| compound | space group | system | theory | result | measured |
|---|---|---|---|---|---|
| zinc-blende ZnS | F-43m | - | PBEsol | computed minimum direct energy gap 2.087 eV | band gap = 3.6 eV (sphalerite) |
| PbSnO2 | Pmmn | lattice fixed to that of BaSnO2 | sX-LDA | computed minimum direct energy gap 1.234 eV; median optical transition energy E_med 4.776 eV | - |
| chalcopyrite CdSnP2 | I-42d | (100) plane strained biaxially by +2%, remaining dimensions unchanged | B3PW91 | computed minimum direct energy gap 1.276 eV | unstrained CdSnP2 (I-42d): band gap = 1.17 eV |
| SnWO5 | C2 | uniaxial strain ε = +3% along [010] | LDA | computed minimum direct energy gap 2.376 eV | - |
| FrKNaSb | P-3m1 | lattice fixed to that of FrRbNaSb | PBEsol | computed minimum direct energy gap 0.251 eV | - |
| Be3CdHg3S7 | R3m | - | HSE06 | computed minimum direct energy gap 1.214 eV | - |
| HgAl2Po4 | I-4 | under biaxial strain of +2% in the (001) plane | HSE12s | computed minimum direct energy gap 0.844 eV | - |
| Cd5S3Se2 | Cm | - | r2SCAN | computed minimum direct energy gap 1.254 eV | - |
| C7H3ClN2O2 | P-1 | at 3 GPa | HSE06+D3(BJ) | computed minimum direct energy gap 3.775 eV | - |
| MgPb2ZnTe4 | R3m | - | PBEsol | computed minimum direct energy gap 0.645 eV | - |
| LaLuAl2O6 | P4/mmm | - | LDA | computed minimum direct energy gap 3.590 eV | - |
| Ba2HfO4 | I4/mmm | under biaxial strain of -0.5% in the (110) plane | PBEsol | computed minimum direct energy gap 3.562 eV | - |
| PbBi2Te2Se2 | P2/m | - | LDA | computed minimum direct energy gap 0.341 eV | - |
| half-Heusler YNiBi | - | under biaxial strain of +1% in the (001) plane | HSEsol | computed minimum direct energy gap 0.972 eV | - |
| ZnY2SnN4 | I-42m | - | HSE06 | computed minimum direct energy gap 2.673 eV; hole conductivity effective mass (directional harmonic mean) 1.053 m0 | - |
| Ti2HfS4Se2 | Cm | at 2 GPa | HSE12 | computed minimum direct energy gap 1.095 eV | - |
| CaInAlSe4 | I-4 | +2% biaxial strain in the (100) plane | r2SCAN | computed minimum direct energy gap 2.840 eV | - |
| Pb4Hg3S6Se | R3m | - | HSE06 | computed minimum direct energy gap 1.198 eV | - |
| Hg6ZnCd5Se4Te8 | Fmm2 | +1.2% [100]/[010] shear strain | SOGGA11 | computed minimum direct energy gap 0.615 eV | - |
| Ga2Al3P5 | Cm | - | r2SCAN0 | computed minimum direct energy gap 3.728 eV; median optical transition energy E_med 6.478 eV | - |
| As2Se3 | C2/m | at 1.5 GPa | LDA | computed minimum direct energy gap 0.553 eV | As2Se3 (phase not stated) at ambient pressure: smallest direct gap = 2.2 eV (single crystal, optical absorption and photoconduction) |
| Bi12HfO20 | I23 | under biaxial strain of +2.4% in the (001) plane | PBEsol | computed minimum direct energy gap 2.562 eV | - |
| Zn3InAlSe6 | R3 | under biaxial strain of +3% in the (0001) plane | HSE06 | computed minimum direct energy gap 2.139 eV; median optical transition energy E_med 6.347 eV; E(ε) − E(0) 11.26 meV/atom; direction-averaged in-plane stress σip (positive for tension) 2.395 GPa | - |
| K4InBrCl4 | Cm | (001) plane strained biaxially by +2.4%, remaining dimensions unchanged | HSE06 | computed minimum direct energy gap 4.140 eV | - |
| zinc-blende BeS | - | under biaxial strain of +2% in the (001) plane | r2SCAN | computed minimum direct energy gap 6.132 eV | - |
| In3Al3Sb2As4 | P3m1 | - | evGW0@r2SCAN | computed minimum direct energy gap 1.051 eV; median optical transition energy E_med 4.590 eV | - |
| C4H11NO2Te | Pmn21 | at 6 GPa | r2SCAN+D4 | computed minimum direct energy gap 2.823 eV | - |
| orthorhombic I | Cmce | - | PBEsol+D3(BJ) | computed minimum direct energy gap 1.050 eV | band gap = 1.3 eV |
| K4Li2AlGaP4 | I222 | at 4 GPa | MS2 | computed minimum direct energy gap 2.396 eV | - |
| C6H8B2Se4 | P-1 | - | DD-PBE0 | computed minimum direct energy gap 4.238 eV | - |
| Cd6HgTe7 | R3m | - | HSE06 | computed minimum direct energy gap 1.058 eV | - |
| NaLiRaSnTe4 | I-4 | - | M06-2X | computed minimum direct energy gap 4.037 eV; median optical transition energy E_med 7.723 eV | - |